First-principles data

## hexagonal ZnCo<sub>3</sub>Ge<sub>2</sub> [P6/mmm, No. 191]
MACE-MPA-0 (machine-learned potential) results
Hill-averaged shear modulus G<sub>H</sub>: 74.72 GPa
Young's modulus (Voigt–Reuss–Hill average): 192.0 GPa
C<sub>11</sub>: 244.7 GPa
C<sub>12</sub>: 105.1 GPa
C<sub>13</sub>: 85.37 GPa
C<sub>33</sub>: 298.8 GPa

## Al2AsSb [R3m]
vdW-DF2 results
electron effective mass: 0.11 mₑ

## rhombohedral PbSnSSe [R3m, No. 160], at p = 1.5 GPa
PET-OMAD-S (machine-learned potential) results
lowest ω<sub>opt</sub>(Γ) (< 0 if imaginary): 43.29 1/cm

## NbNiSn [F-43m]
r²SCAN+rVV10 results
average volume per atom: 18 Å³ per atom

## monoclinic Sr<sub>5</sub>CaAg<sub>4</sub>Zn<sub>2</sub> [C2/m, No. 12]
BEEF-vdW results
remark: doubtful: it includes the strain energy of another functional's geometry
Ca<sub>3</sub>Ag<sub>2</sub>Zn–Sr<sub>3</sub>Ag<sub>2</sub>Zn mixing energy (Cmmm endmembers as reference): 7.327 meV atom⁻¹

## hexagonal CaCdOS [P6<sub>3</sub>mc, No. 186]
DFT-PBEsol results
remark: without LO-TO splitting
highest optical phonon frequency at Γ: 541 1/cm

## tetragonal BaRu<sub>2</sub>BP [I4mm, No. 107]
SevenNet-l3i5 (machine-learned potential) results
lowest ω<sub>opt</sub>(Γ) (< 0 if imaginary): 68.74 1/cm

## cubic PtInSn [F-43m, No. 216]
DFT-r2SCAN results
bulk modulus: 108 GPa

## monoclinic Al<sub>3</sub>GaO<sub>6</sub> [Pc, No. 7], uniaxial [010] strain of -2%
DFT-PBEsol results
average volume per atom: 9 Å³ per atom

## Cs3KAu2AsP [Pm]
DFT-PBEsol results
remark: doubtful
ε(0): 14

## monoclinic Zn<sub>4</sub>STe<sub>3</sub> [Cm, No. 8]
DFT-HSE06 results
electron effective mass: 0.15 mₑ

## NaCl-type InTe, uniaxial [111] strain of -3%
CHGNet 0.3.0 (machine-learned potential) results
average volume per atom: 31 Å³ per atom
experimental value: unstrained InTe (Fm-3m): volume = 29.22 Å³/atom (diffraction)